{"formula": "Al2 Ga1 N3", "sg": "I-4m2", "xc": "MS2", "remark": "doubtful", "reciprocal of the direction-averaged inverse hole effective mass [m₀]": 0.594}
{"formula": "Co1 Pd1 Si1", "sg": "P4/nmm", "xc": "HSE06 hybrid DFT", "electronic density of states near the Fermi level (within about 0.4 eV) [states/eV per atom]": 0.382}
{"formula": "La3 Y1", "sg": "Pm-3m", "xc": "PET-OMAD-S (machine-learned potential)", "VRH shear modulus G [GPa]": 5.71, "E_VRH [GPa]": 16.03, "largest normal-mode wavenumber at the simulation cell's Brillouin-zone center [cm-1]": 97.29, "ΔH_mix from the Fm-3m end members La and Y [meV atom⁻¹]": 48.15, "polycrystalline Poisson's ratio ν (Hill average)": 0.403, "isotropic aggregate VP [km/s]": 2.363}
{"formula": "C4 Ge1 Hf1 Ti2", "sg": "P3m1", "xc": "EV93", "remark": "doubtful", "mean clamped-ion dielectric constant": 15.00, "n_avg (long-wavelength limit, mean over directions)": 3.873}
{"formula": "B1 C1 K1", "sg": "P63/mmc", "xc": "DFT-LDA", "single-crystal elastic constant C44 [GPa]": 53.13, "polycrystalline Poisson's ratio ν (Hill average)": 0.188, "isotropic aggregate VP [km/s]": 9.334, "aggregate shear-wave velocity VS [km/s]": 5.785, "Debye temperature (elastic) [K]": 854.9}
{"formula": "V3 Zn1", "sg": "P4/mmm", "xc": "GGA-PBEsol", "bulk modulus K [GPa]": 172}
{"formula": "Cs2TlCl3", "sg": "Immm", "case": "+1.5% biaxial strain in the (001) plane", "xc": "GGA-PBEsol", "lowest q = 0 optical phonon frequency ν_opt (minus sign if imaginary) [cm-1]": -56.40}
{"formula": "wurtzite ZnTe", "sg": "P63mc", "case": "+1% biaxial strain in the (11-20) plane", "xc": "DD-RSH-CAM", "calculated Eg (direct) [eV]": 2.358, "experiment": "ZnTe (P63mc): band gap 2.3 eV (nanostructure, micro-photoluminescence of single nanowires at room temperature)"}
{"formula": "ZrW5N6", "sg": "P-3m1", "xc": "MN15-L", "electronic density of states near the Fermi level (within about 0.4 eV) [states/eV per atom]": 0.523}
{"formula": "Ag1 Al1 Se4 Si1", "sg": "I-4", "xc": "GGA-PBEsol", "me* [m₀]": 0.20}
{"formula": "Mo1 Pd4", "sg": "I4/m", "case": "+2% biaxial strain in the (001) plane", "xc": "r2SCAN meta-GGA", "relative change in the (001) interplanar spacing [%]": -2.508}
{"formula": "Mn2CoGa", "sg": "F-43m", "xc": "mBEEF", "net magnetization [μB per atom]": 2.00, "experiment": "saturation moment per atom 0.495 μB (polycrystal, 5 K, SQUID)"}